Crystal  Space group  Method  Volume [Å³ per atom]  experimental value
Np1 Pb1 Pd1 Se3  P2_1/m  r2SCAN+rVV10  25.6  -
Ag1 Pd3 Sc4  P4/mmm  r2SCAN meta-GGA  18.4  -
Bi2MnGaO6  P1  r2SCAN+U  12.4  -
Cs2TlIF2  P4/mmm  r2SCAN+rVV10  32.6  -
CoIr  R-3m  r2SCAN meta-GGA  12.8  -
rock-salt CsH  Fm-3m  r2SCAN+rVV10  31.1  volume = 32.40 Å³/atom (diffraction)
Ce1 H4 Ru1  Cmcm  r2SCAN meta-GGA  10.0  -
K4Np3HfS8  R-3m  r2SCAN+rVV10  25.6  -
K2(HCO3)F·H2O  P2_1/m  r2SCAN meta-GGA  12.7  volume = 12.69 Å³/atom (173 K, diffraction)
Am1 Cs2 F6  P-3m1  r2SCAN meta-GGA  20.6  -
Al6 N30 O2 Si18 Y1  P1  r2SCAN meta-GGA  10.7  -
Ca2 P2 Se6  R-3  r2SCAN+rVV10  26.8  Ca2 P2 Se6 (P21/c): volume = 24.90 Å³/atom (diffraction)
Eu1 F1 Na1 Nb1 O6 Ti1  Imma  r2SCAN meta-GGA  12.3  -
Au1 Cu4 U1  F-43m  r2SCAN meta-GGA  15.1  -
B12 Cl1 H12 Tl3  R-3m  r2SCAN meta-GGA  11.4  -
I6 O18 Rb2 Zr1  R-3  r2SCAN meta-GGA  16.8  volume = 16.42 Å³/atom (diffraction)